Calculated properties

1. Al2MnSi (P4_2/mnm, #136), (112) facet, non-spin-polarized: r2SCAN surface energy γ 1.9 J/m²
2. PbMn7O12 (Im-3): r2SCAN mean atomic volume 10 Å³ per atom
3. Fe4MnTi (P-3m1, #164), (11-20) facet: r2SCAN surface energy γ 2.3 J/m²
4. baghdadite (Ca3O9Si2Zr): r2SCAN formation energy -3.4 eV per atom
5. Br2F2Os (Cmmm, #65): the RPA on the spins' coupling (on r2SCAN+U's orbitals) E_AFM − EFM (RPA) -29 meV per magnetic atom
6. VO2 (C2), (100) surface: r2SCAN surface energy γ 0.8 J/m²
7. spinel Ag2MoO4: HSE06 calculated minimum direct band gap 3.59 eV, calculated energy gap including spin-orbit interaction 3.51 eV [expt.: optical gap 3.38 eV (the highest of five samples, the lowest being 3.30 eV, at an unstated temperature, by diffuse reflectance, on a powder)]
8. B2C3Th3 (P2/m, #10): r2SCAN+rVV10 density 9.76 g/cm³, cohesive energy 7.40 eV per atom, electronic density of states at the Fermi level N(EF) 0.295 per eV per atom [expt.: density 9.94 g/cm³ (from unit cell)]
9. Cd4SSeTe2 (I-4, #82): GW (G0W0 from r2SCAN) calculated band-gap energy 1.7 eV
10. Mo5Nb (Cmmm, #65), (201) facet: r2SCAN surface energy γ 3.3 J/m²
11. β-Cs2O4S: derived from DFT (r2SCAN) r²SCAN bandgap before the G₀W₀ correction 6.04 eV
12. AlScZn (P6_3/mmc, #194): r2SCAN formation energy -0.5 eV per atom
13. AlCrFeO4 (Imma, #74): HSE06 calculated minimum direct band gap 2.99 eV
14. O5STi (P2_12_12_1, #19): TASK calculated smallest vertical gap minus fundamental gap at the TASK level 0.02 eV
15. Ir2LiO6 (P321, #150): PBEsol+DMFT at 600 K, paramagnetic mass enhancement m*/m from DFT+DMFT 1.18, coefficient of the T-linear electronic heat capacity per formula unit in DMFT 18.6 mJ/(mol K²), largest equal-time local moment along one axis in DMFT 1.55 Bohr magnetons, largest long-lived local moment of the paramagnet along a single axis from dynamical mean-field theory 0.20 Bohr magnetons, DMFT bandgap Eg in the PM phase 0.0 eV
16. ordered GeSe0.5S0.5 (Pmc2_1, #26): AMSET (on r2SCAN's bands) μe in the photovoltaic cell 100.1 cm² V⁻¹ s⁻¹, hole mobility in the cell 24.8 cm² V⁻¹ s⁻¹